crystal  space group  functional  volume per atom [A^3/atom]  observed
orthorhombic Au-In compound Au₂In  No. 36  DFT-r2SCAN  20.1  -
Fr3Mn2I8  R-3m  r²SCAN+U+rVV10  47.1  -
CeBiCl6  C2/m  r²SCAN+rVV10  30.6  -
orthorhombic FeAm₂SbO₇  No. 74  r²SCAN+U  12.8  -
Nb6WPd  I4/mmm  DFT-r2SCAN  17.4  -
cubic cobalt aluminum selenide Co₄AlSe₈  No. 216  DFT-r2SCAN  19.5  -
Sr2CaAl9  R-3m  DFT-r2SCAN  21.5  -
Cs2NbSeBr5  I4mm  r²SCAN+rVV10  33.7  -
triclinic Cs₄H₄Te₂O₁₀·10H₂O  No. 2  DFT-r2SCAN  11.3  -
NaBaNbS4  P21/c  r²SCAN+rVV10  26.3  -
monoclinic strontium lead selenide SrPb₅Se₆  No. 12  r²SCAN+rVV10  29.2  -
monoclinic SnTeI₆  No. 12  r²SCAN+rVV10  40.1  -
trigonal rubidium gold selenide RbAu₃Se₂  No. 164  r²SCAN+rVV10  27.8  volume 28.17 Å³/atom (diffraction)
orthorhombic iron silicide Fe₅Si  No. 65  DFT-r2SCAN  11.6  -
DyPd2Sn  Fm-3m  DFT-r2SCAN  19.1  volume 18.97 Å³/atom (diffraction)
double perovskite Sr₂CrSbO₆  No. 87  r²SCAN+U  12.2  -